First-principles data

Measurements on Ga2O3 (C2/m) find a highest zone-centre phonon of 767 cm⁻¹ (at room temperature, by Raman scattering, on a single crystal). At the PBEsol level, monoclinic gallia (under 10 GPa) (remark: without LO-TO splitting) shows a highest-frequency Γ mode without LO–TO splitting of 777 cm⁻¹.